| crystal | symmetry | theory | computed E_g [eV] | experimental value |
|---|---|---|---|---|
| rock-salt GeSe | No. 225 | HSE06 | 0.10 | GeSe (orthorhombic, Pnma): band gap 1.16 eV |
| monoclinic Ba(IO3)2 | No. 8 | HSE06 | 4.32 | - |
| triclinic NaLi2NbSe4 | No. 2 | DD-r2SCANH with spin-orbit coupling | 2.34 | - |
| rhombohedral KInMo2O8 | No. 148 | HSE06 | 5.41 | - |
| β-PbO | - | DD-r2SCANH with spin-orbit coupling | 3.27 | band gap 2.7 eV (at an unstated temperature) |
| tetragonal Li5Hg3 | No. 123 | r2SCAN+rVV10 | 0.00 | - |
| trigonal LuCuTeSe | No. 156 | r²SCAN | 0.96 | - |
| monoclinic Sn3Se2S | No. 11 | HSE06 | 0.53 | - |
| monoclinic TlSbS2 | No. 11 | HSE06 | 1.45 | TlSbS2 (P-1): band gap 1.67 eV (direct) |
| monoclinic KAsS2 | No. 9 | HSE06 | 3.00 | - |
| zinc-blende InAs | F-43m | HSE06 | 0.43 | band gap 0.35 eV (zincblende, 298 K, direct) |
| cubic Cs2TiI6 | No. 225 | r2SCAN+rVV10 | 1.02 | optical gap 1.02 eV (powder, indirect optical onset) |